{"compound": "zinc-blende aluminum monophosphide", "method": "DFT (PBE)", "cell parameter a [angstrom]": 5.505, "crystallographic density Dx [g/cm3]": 2.307, "average nearest-neighbor distance [angstrom]": 2.384, "mean separation ⟨d⟩ between phosphorus and its 4 closest neighbors [angstrom]": 2.384, "experimental value": "a = 5.463 Å (cubic), density = 2.4 g/cm³ (cubic, 300 K)"}
{"compound": "cubic caesium tin chloride", "method": "DFT (PBEsol)", "average volume per atom [Å³ per atom]": 33.4, "experimental value": "volume = 33.35 Å³/atom (diffraction)"}
{"compound": "In3PAs2", "space_group": "Imm2", "method": "DFT (PBEsol)", "remark": "doubtful", "shear modulus (VRH average) [GPa]": 27.22, "VRH Young's modulus [GPa]": 70.79, "isotropic Poisson ratio (VRH)": 0.300, "theoretical Vickers hardness (Hv, empirical model) [GPa]": 4.110, "vL (polycrystal) [km s⁻¹]": 4.229, "S-wave velocity of the polycrystalline material [km s⁻¹]": 2.259}
{"compound": "AuPd2", "space_group": "P-3m1", "method": "DFT (r2SCAN)", "average volume per atom [Å³ per atom]": 15.8}
{"compound": "magnesium diiodide", "system": "two-dimensional structure, parallel-stacked bilayer, I on top of Mg", "method": "hybrid DFT (HSE06)", "computed band gap [eV]": 4.39}
{"compound": "MoVTe2Se2", "space_group": "P3m1", "method": "rev-vdW-DF2", "net magnetization [μB/atom]": 0.13}
{"compound": "MoSSe", "system": "two-dimensional structure", "method": "WC", "computed lowest direct band-gap energy E_dir [eV]": 1.678}
{"compound": "TiNbCuRuAl4", "space_group": "Pmm2", "system": "SL with (m, n) = (1, 1)", "method": "DFT (PBEsol)", "average volume per atom [Å³ per atom]": 14.8}
{"compound": "NbWAlC", "space_group": "P63mc", "method": "PET-OMAD-S (machine-learned potential)", "shear modulus (VRH average) [GPa]": 108.3, "VRH Young's modulus [GPa]": 269.8, "C11 [GPa]": 284.9, "C12 [GPa]": 86.76, "C13 [GPa]": 135.9, "C33 [GPa]": 320.1}
{"compound": "HgPbMg2Se4", "space_group": "P3m1", "system": "SL with (m, n) = (1, 1)", "method": "RPBE", "mh* (harmonic average over directions) [m₀]": 0.316}
{"compound": "MoWB8", "space_group": "Pmmm", "system": "SL with (m, n) = (1, 1)", "method": "DFT (r2SCAN)", "electronic DOS in a window of about ±0.4 eV centered on the Fermi energy [states/eV per atom]": 0.095}
{"compound": "AgCu3Ni2AlSn", "space_group": "Pmm2", "system": "SL with (m, n) = (1, 1)", "method": "DFT (PBEsol)", "computed band gap [eV]": 0.00}
{"compound": "potassium aluminium tetrafluoride", "space_group": "I-4m2", "method": "DFT (PBEsol)", "E_form [eV/atom]": -3.21}
{"compound": "dithallium oxide", "system": "two-dimensional structure, bilayer, parallel stacking, Tl over Tl", "method": "DFT (r2SCAN)", "cell parameter a [angstrom]": 3.523, "average nearest-neighbor distance [angstrom]": 2.540, "z_max − z_min of the atomic positions [angstrom]": 10.31, "distance between the centres of the two layers [angstrom]": 7.274}
{"compound": "TmFe2Ge2", "space_group": "I4/mmm", "method": "PET-OMat-S (machine-learned potential)", "remark": "doubtful: it relaxed to a cell whose proportions differ from the given one's by over 8%", "E_form [eV/atom]": -0.45}
{"compound": "Zr2HfCN2", "space_group": "I4/mmm", "method": "PET-OMat-S (machine-learned potential)", "E_form [eV/atom]": -1.58}